Simulation summary

Zn6Te5S (Cm), +2% biaxial strain in the (001) plane, other dimensions held by HSE06+D3(BJ) → calculated minimum direct band gap 1.260 eV, E_strain 7.305 meV per atom, mean in-plane stress σ∥ (positive = tensile) 2.221 GPa
Ga2NSb (No. 26), under 6 GPa pressure by r²SCAN+D3(BJ)-ATM → calculated VBM–CBM gap 0.0 eV
Sn2Ge3C (No. 156), (10-10) in-plane biaxial strain of +1.2% by r2SCAN (remark: without LO-TO splitting) → maximum zone-center phonon frequency (no LO-TO splitting) 582 cm^-1
Cu4Si (No. 87), +2.25% [001] uniaxial strain by optB88-vdW → density of states N(E) averaged over approximately EF ± 0.2 eV 0.276 states/eV per atom, E_strain 1.867 meV per atom, longitudinal stress in uniaxial tension (+) or compression (−) 2.368 GPa
Zr2PdPt3Al2 (No. 156) by OFR2 → density of states N(E) averaged over approximately EF ± 0.2 eV 0.567 states/eV per atom
CuAu-ordered Al0.5Ga0.5N by PBEsol → calculated density 4.744 g/cc, average nearest-neighbor distance ⟨dNN⟩ 1.908 Å, a 3.142 Å, unit-cell parameter c 4.423 Å, average Ga-site bond length (4 nearest neighbors) 1.948 Å
Zn2AsN3 (No. 36) by MS-PBEl → cell volume per atom 12 Å^3/atom
LaCu2Si3 (P6/mmm) by HSEsol → lowest zone-center optical phonon frequency (negative if imaginary) 109.5 cm^-1
TaNb2Sb3 (No. 44), under 1.5 GPa pressure by MACE-MPA-0 (machine-learned potential) → lowest zone-center optical phonon frequency (negative if imaginary) 45.21 cm^-1
B3N2P (No. 119) by r2SCAN (remark: doubtful) → harmonic average of the effective mass of holes over crystal directions 0.284 m₀
TaCo2Sb2 (No. 164) by HSE06 → heat of formation 0.1 eV per atom
CaZn2P2 (No. 164), (0001) in-plane biaxial strain of +3% by PET-OMat-S (machine-learned potential) → cell volume per atom 20 Å^3/atom; vs experiment: unstrained CaZn2P2 (P-3m1): volume 19.31 Å³/atom (diffraction)
Ta2VMo3 (No. 123), lattice parameters set to Ta2NbMo3 values by HSE06 → calculated VBM–CBM gap 0.0 eV
BaSrPd2Al4 (No. 38) by r2SCAN → electron-phonon coupling strength λ 0.366, conduction-electron mean free path at 300 K 8.120 nm
Sc2PBi (No. 194), under 0.5 GPa pressure by LDA → calculated VBM–CBM gap 0.0 eV
In5GaAl2O12 (P1), +3% biaxial strain in the (100) plane by r²SCAN+SOC → calculated minimum direct band gap 2.407 eV